Simulation summary

tetragonal Lu2GeTe (I-42d)
functional: HSE06
V/N: 36.2 A^3/atom

orthorhombic Cr2CoC (Pnma)
functional: MACE-MPA-0 (machine-learned potential)
V/N: 9.3 A^3/atom

monoclinic Cd2MgHg3Zn2S8 (C2)
functional: PET-OMAD-S (machine-learned potential)
V/N: 23.1 A^3/atom

tetragonal Ta3Au (P4/mmm)
functional: mBEEF
V/N: 17.1 A^3/atom
observed: Ta3Au (Pm-3n): volume 17.78 Å³/atom (diffraction)

CdHgSSe (P3m1)
functional: PBEsol
V/N: 26.9 A^3/atom

monoclinic InGa3Al4As8 (C2)
functional: PET-OMAD-S (machine-learned potential)
V/N: 23.5 A^3/atom

Te2O3F2 (P-1)
functional: r²SCAN+D3(BJ)
V/N: 14.1 A^3/atom

Mn2Al5Ga (Cmmm)
functional: HISS
remark: doubtful
V/N: 16.1 A^3/atom

orthorhombic TiSnGe2O8 (Immm)
functional: HSE06
V/N: 10.2 A^3/atom

trigonal Sn4SiGe3 (P3m1)
functional: GFN1-xTB (tight binding)
V/N: 28.1 A^3/atom

Ta2RuN3 (P-62m)
functional: r²SCAN+SOC
V/N: 11.0 A^3/atom

monoclinic BiAsSe2Te (C2/m)
functional: MACE-MPA-0+D3(BJ) (machine-learned potential)
V/N: 26.9 A^3/atom